DFT results

## Bi1 Ga1 S3, two-dimensional structure
DFT (r2SCAN) results
remark: doubtful: it includes the strain energy of another functional's geometry
ΔE<sub>f</sub>: -0.49 eV atom⁻¹

## SiO2 [Pna21], (010) surface, 10.6 Å film
HSE06@PBE results
electron affinity: 3.77 eV
measured: SiO2 (amorphous): electron affinity 0.9 eV (298 K)

## ordered Mg<sub>0.5</sub>Zn<sub>0.5</sub>O (110) surface [P4/mmm, #123], 10.6 Å film
HSE06@PBE results
calculated E<sub>gap</sub>: 3.01 eV
measured: Mg0.5Zn0.5O (alloy, P63mc): band gap 4.5 eV (film)

## Au1 K1 O1 Rb2 [P4/mmm, #123]
DFT (PBEsol) results
Debye temperature Θ<sub>D</sub> from the average sound velocity: 164.9 K

## ordered In<sub>4</sub>Se<sub>2.75</sub>S<sub>0.25</sub> [Pm, #6]
DFT (PBEsol) results
remark: doubtful: it includes the strain energy of another functional's geometry
enthalpy of mixing ΔH<sub>mix</sub> from the Pnnm end members In<sub>4</sub>Se<sub>3</sub> and In<sub>4</sub>S<sub>3</sub>: 1.739 meV atom⁻¹

## alpha-Al2O3 [R-3c], (0001) surface, 6.6 Å film
DFT (PBE) results
E<sub>vac</sub> − E<sub>VBM</sub>: 6.84 eV

## IrCoAl2, (110) film, about 8 Å thick
DFT (PBE) results
density of states within about 0.2 eV of the Fermi energy: 0.619 states/eV per atom

## Li2 O3 Si1 (110) surface [Cmc2<sub>1</sub>, #36], 4.6 Å film
HSE06@PBE results
calculated E<sub>gap</sub>: 5.80 eV

## I1 K1 [Immm, #71], under -2.25% of biaxial strain in the (110) plane
DFT (PBEsol) results
length of lattice vector a: 4.849 Å
lattice parameter b: 5.055 Å
length of lattice vector c: 6.857 Å

## baddeleyite-type TaNO (001) surface, 5.1 Å film
DFT (LDA) results
electron affinity: 5.32 eV

## Al1 Ru2 Ti1 [P4/mmm, #123], neutral Ru-on-Al antisite (RuAl), 32-atom cell, from the pure elements
PET-OMat-S (machine-learned potential) results
formation energy E<sub>f</sub>: 2.40 eV

## zinc-blende CdSe [F-43m, #216]
PBE+D3(BJ) results
calculated E<sub>gap</sub>: 0.55 eV
measured: band gap 1.7 eV (sphalerite, 300 K, direct)

## As1 Ga1, thin (10-10)-oriented layer, about 10 Å thick, with P for the outermost As
HSE06@PBE results
calculated E<sub>gap</sub>: 1.95 eV

## ordered Sn<sub>0.5</sub>Ge<sub>0.5</sub>O<sub>2</sub> [P2<sub>1</sub>/c, #14]
rigid-ion Morse (force field) results
V/N: 10.6 A^3/atom

## Pt1 S2 Se2 Zr1 [Pm, #6], two-dimensional structure, 1 layer
r²SCAN+D3(BJ) results
remark: doubtful
electron affinity: 4.87 eV

## Al1 H3 (010) surface [Pnnm, #58], 3.7 Å film
revPBE+D3(BJ) results
electron affinity: 2.51 eV

## Al1 N4 Sc1 Y2 [R3m, #160]
MACE-MPA-0 (machine-learned potential) results
V/N: 12.4 A^3/atom

## ordered Mo<sub>0.5</sub>W<sub>0.5</sub>Se<sub>2</sub> [P-6m2, #187], neutral W-on-Mo antisite (WMo), 24-atom cell
rev-vdW-DF2 results
average outward movement of the atoms coordinating the defect site: 0.002 Å
maximum atomic displacement in the host lattice: 0.005 Å

## L10 PdPt
DFT (PBE) results
density of states within about 0.2 eV of the Fermi energy: 1.803 states/eV per atom
Fermi velocity averaged over the Fermi surface: 3.383 10⁵ m/s

## Si2GeSn [P3m1], (11-20) surface, 4.1 Å film, hydrogen-capped
rSCAN results
electron affinity: 2.92 eV

## Ge1 O8 Si2 Sn1 [C2, #5]
PW91 results
electron effective mass: 0.64 m0

## Li1 Sb1 Te2 (11-20) surface [P-3m1, #164], 4.3 Å film
HSE06@PBE results
electron affinity: 3.37 eV

## Fe1 O1 (101) surface [P4<sub>2</sub>/mmc, #131], 9.7 Å film
DFT (PBEsol) results
remark: not the ground state
E<sub>surf</sub>: 0.70 J m-2

## LiPSe2 [C2/m]
DFT (r2SCAN) results
V/N: 21.8 A^3/atom